{"formula": "GeSi5C6", "sg": "Cm", "case": "on the lattice of PbSi5C6", "xc": "DFT (PBEsol)", "average electron effective mass [m_0]": 0.30}
{"formula": "WTeO3Se3", "sg": "Cmm2", "case": "at 2 GPa", "xc": "DFT-LDA", "longest W bond length in the first coordination shell [Å]": 1.826, "volumetric strain [%]": -5.555}
{"formula": "Ti₂CN", "sg": "#25", "case": "-1.2% isotropic strain within the (100) plane", "xc": "r2SCAN meta-GGA", "density of states N(E) averaged over approximately E_F ± 0.2 eV [states/eV per atom]": 0.644, "average Fermi velocity [10⁵ m/s]": 2.533, "strain energy per atom [meV/atom]": 5.559, "average in-plane stress (σ_xx + σ_yy)/2 (tensile > 0) [GPa]": -6.995}
{"formula": "CuPt₇", "sg": "#225", "case": "-0.5% uniaxial strain parallel to [110]", "xc": "GFN1-xTB (tight binding)", "strain energy per atom [meV/atom]": 0.014, "uniaxial normal stress (compression negative) [GPa]": -0.194}
{"formula": "ordered Sn₀.₀₆₂₅Ge₀.₁₈₇₅Si₀.₇₅", "sg": "#160", "case": "+1.5% isotropic strain within the (0001) plane", "xc": "PET-MAD-S 1.6 (machine-learned potential)", "strain energy per atom [meV/atom]": 5.252, "average in-plane stress (σ_xx + σ_yy)/2 (tensile > 0) [GPa]": 2.563}
{"formula": "Li₂N₂S₃O₃", "sg": "#5", "case": "+1% uniaxial strain parallel to [100]", "xc": "r2SCAN meta-GGA", "average electron effective mass [m_0]": 1.97}
{"formula": "ordered ZnS₀.₅Se₀.₅", "sg": "#115", "case": "+0.75% isotropic strain within the (110) plane", "xc": "Stillinger-Weber (force field)", "strain energy per atom [meV/atom]": 0.911, "average in-plane stress (σ_xx + σ_yy)/2 (tensile > 0) [GPa]": 0.904}
{"formula": "ordered AlAs₀.₅Sb₀.₅", "sg": "#115", "xc": "TPSS", "lowest optical phonon frequency at Γ (imaginary shown as negative) [1/cm]": 78.58}
{"formula": "NaCu₇O₄", "sg": "#10", "xc": "MACE-MPA-0+D3(BJ) (machine-learned potential)", "cell volume per atom [A^3/atom]": 13.4}
{"formula": "Au₄NF", "sg": "#215", "case": "2.5 GPa", "xc": "DFT (PBEsol)", "lowest optical phonon frequency at Γ (imaginary shown as negative) [1/cm]": 13.85}
{"formula": "LaHg2", "sg": "P6/mmm", "xc": "DFT (PBE)", "remark": "doubtful", "average Fermi velocity [10⁵ m/s]": 5.557}
{"formula": "Cs₂NaLaCl₆", "sg": "#123", "case": "6 GPa", "xc": "r2SCAN meta-GGA", "average electron effective mass [m_0]": 1.21}
{"formula": "CrTaC₂", "sg": "#123", "xc": "DFT (PBEsol)", "elastic stiffness constant C12 [GPa]": 207.2, "elastic stiffness constant C13 [GPa]": 101.5, "elastic stiffness constant C33 [GPa]": 628.2, "elastic stiffness constant C44 [GPa]": 151.9, "highest spin moment of any atom [μ_B]": 1.755, "Poisson's ratio from the Hill-averaged bulk and shear moduli": 0.226}
{"formula": "GaN", "case": "7.5 GPa", "xc": "GFN1-xTB (tight binding)", "lowest optical phonon frequency at Γ (imaginary shown as negative) [1/cm]": 94.46}
{"formula": "ordered CdS₀.₇₅Se₀.₂₅", "sg": "#12", "case": "-1.5% isotropic strain within the (001) plane", "xc": "r2SCAN meta-GGA", "longest Se bond length in the first coordination shell [Å]": 2.819, "ε_⊥ (normal to the (001) plane) [%]": 1.301}
{"formula": "purple gold (AuAl₂)", "xc": "DFT (PBEsol)", "density of states N(E) averaged over approximately E_F ± 0.2 eV [states/eV per atom]": 0.303, "average Fermi velocity [10⁵ m/s]": 10.88}
{"formula": "Fe", "sg": "#139", "case": "+2.4% isotropic strain within the (001) plane", "xc": "MACE-MPA-0 (machine-learned potential)", "cell volume per atom [A^3/atom]": 10.6, "experiment": "unstrained Fe (Im-3m): volume 11.78 Å³/atom (diffraction)"}
{"formula": "Li₂TaNbO₆", "sg": "#148", "xc": "r2SCAN meta-GGA", "average electron effective mass [m_0]": 0.65}
{"formula": "ordered Al₀.₅Ga₀.₅N", "sg": "#8", "xc": "DFT (PBEsol)", "harmonic mean of the directional hole effective masses [m_0]": 0.599}
{"formula": "ordered Mg₀.₅Zn₀.₅O", "sg": "#156", "case": "under biaxial strain of +1.6% in the (0001) plane, other dimensions fixed", "xc": "DFT (PBE)", "average electron effective mass [m_0]": 0.25}
{"formula": "orthorhombic CsPbBr₃", "sg": "#62", "case": "-1% uniaxial strain parallel to [100]", "xc": "r2SCAN meta-GGA", "longest Pb bond length in the first coordination shell [Å]": 3.240, "average lateral strain [%]": 0.327}
{"formula": "Be", "sg": "#194", "case": "+1.6% isotropic strain within the (0001) plane", "xc": "r2SCAN meta-GGA", "remark": "without LO-TO splitting", "ω_max(Γ) [1/cm]": 702}
{"formula": "CrMoC₂", "sg": "#123", "xc": "revPBE", "density of states N(E) averaged over approximately E_F ± 0.2 eV [states/eV per atom]": 0.472, "average Fermi velocity [10⁵ m/s]": 3.897, "spin polarisation in the vicinity of the Fermi level [%]": 4.92, "G_VRH [GPa]": 155.8, "Hill-averaged Young's modulus [GPa]": 395.4, "elastic stiffness constant C11 [GPa]": 503.5}
{"formula": "La2PdNiGa4", "sg": "Amm2", "xc": "DFT (PBEsol)", "density of states N(E) averaged over approximately E_F ± 0.2 eV [states/eV per atom]": 0.667}